First-principles data

GGA-PBE predicts that cubic NbMo (Pm-3m) has a heat of formation of -0.12 eV/atom.

GGA-PBEsol predicts that orthorhombic AlB2N2P (Imm2) ((001) plane strained biaxially by -1.2%) has a volume per atom of 12.8 Å³/atom.

PW91 gives a two-dimensional crystal of PbSiCSn a calculated bandgap energy of 0.00 eV.

r2SCAN meta-GGA gives orthorhombic GeSiO4 (Cmmm) (remark: without LO-TO splitting) an ω_max(Γ) of 906 cm^-1.

CHGNet 0.3.0 (machine-learned potential) gives α-LiBi (under 2 GPa) a volume per atom of 22.6 Å³/atom.

MACE-MPA-0 (machine-learned potential) predicts that hexagonal TiWGe (P-62m) ((11-20) plane strained biaxially by +0.5%) has a strain energy of 0.685 meV per atom and an average in-plane stress (σ_xx + σ_yy)/2 (tensile > 0) of 1.377 GPa.

GGA-PBEsol predicts that monoclinic MnNi3F8 (P2/m) ((001) plane strained biaxially by -0.8%) has a net magnetic moment μ of 0.25 Bohr magnetons per atom.

MACE-MPA-0 (machine-learned potential) gives Ba2SrTi3O9 (P4mm) a heat of formation of -3.25 eV/atom.

GGA-PBEsol gives monoclinic SnSiO4 (C2) (under 4 GPa) an electron band mass of 0.53 m0.

As measured, GeTe (Fm-3m) has a density of 6.14 g/cm³ (halite) and a = 6.01 Å (β, rock-salt, high-temperature phase, stable above 630-700 K). GGA-PBE gives cubic GeTe (Fm-3m) a D_calc of 6.124 g/cm^3, a ⟨d_NN⟩ of 3.005 Å, an a-axis length of 6.011 Å and an average of the 6 shortest interatomic distances from the Ge site of 3.005 Å.

rVV10 predicts that trigonal Ge2SbScTe5 (P3m1) ((0001) plane strained biaxially by +3.6%) has a calculated E_g (direct) of 0.366 eV.

GGA-PBEsol predicts that trigonal In5AlP4As2 (P3m1) ((0001) plane strained biaxially by -2%) has a calculated E_g (direct) of 0.383 eV.

In experiments on ZnO (P63mc), the density is 5.68 g/cm³ (zincite, from specific gravity) and a = 3.25, c = 5.206 Å. GGA-PBEsol gives wurtzite zinc monoxide (P63mc) a D_calc of 5.730 g/cm^3, a ⟨d_NN⟩ of 1.970 Å, an a-axis length of 3.231 Å, a c lattice constant of 5.216 Å and an average of the 4 shortest interatomic distances from the O site of 1.971 Å.

HSE06@PBE predicts that HfSi3O8 (P3m1) (on the lattice of GeSi3O8) has a calculated E_g (direct) of 6.268 eV.

PET-OMat-S (machine-learned potential) predicts that CrHf4NbN6 (P-3m1) (+2.4% uniaxial strain along [0001]) has a strain energy of 4.322 meV per atom and a uniaxial stress (tension positive) of 5.172 GPa.

DFT-LDA gives orthorhombic CsRbFe4As4 (Cmmm) a DOS(E_F) of 0.989 states/eV per atom, a spin polarization P close to the Fermi level of -61.35 % and a highest spin magnetic moment among all atomic sites of 0.739 μ_B.

In experiments on MgZnO2 (alloy, P63mc), the band gap is 4.5 eV (film). PBE0@PBE predicts that MgZnO2 (R-3m) (+2.4% uniaxial strain along [0001]) has a calculated E_g (direct) of 5.050 eV.

Measurements on Pb (P63/mmc) find a = 3.48, c = 5.59 Å (diffraction). Measurements on Pb (fcc, Fm-3m) find a density of 11.342 g/cm³ (293 K). GGA-PBEsol predicts that hcp elemental lead (P63/mmc) has an a-axis length of 3.462 Å, a c lattice constant of 5.708 Å, a D_calc of 11.61 g/cm^3 and a ⟨d_NN⟩ of 3.462 Å.

BLYP predicts that hexagonal Zr7V (P-6m2) (remark: doubtful: it includes the strain energy of another functional's geometry) has a heat of formation of 0.13 eV/atom.

GGA-PBE gives zinc rhodate spinel ((001) plane strained biaxially by +2%) a D_calc of 6.846 g/cm^3, a ⟨d_NN⟩ of 2.053 Å, a minimum first-shell distance around Rh of 2.063 Å, a longest Rh–neighbour distance in the first coordination sphere of 2.078 Å and a strain perpendicular to the (001) plane of -2.290 %.

rigid-ion Morse (force field) gives orthorhombic CaSrZr2O6 (Amm2) a softest optical mode frequency at q = 0 (negative if unstable) of -69.87 cm^-1.

vdW-DF-cx predicts that CdI2-type vanadium(IV) telluride (remark: doubtful: it includes the strain energy of another functional's geometry) has a heat of formation of -0.27 eV/atom.

RPBE predicts that orthorhombic Ag3LiZn2S4 (Imm2) (under 5 GPa) (remark: doubtful: the gap is so narrow that the bands may be inverted) has an electron band mass of 0.19 m0.

GGA-PBE gives orthorhombic CdZn5O6 (Pmm2) ((001) plane strained biaxially by +1.6%) an electron band mass of 0.08 m0.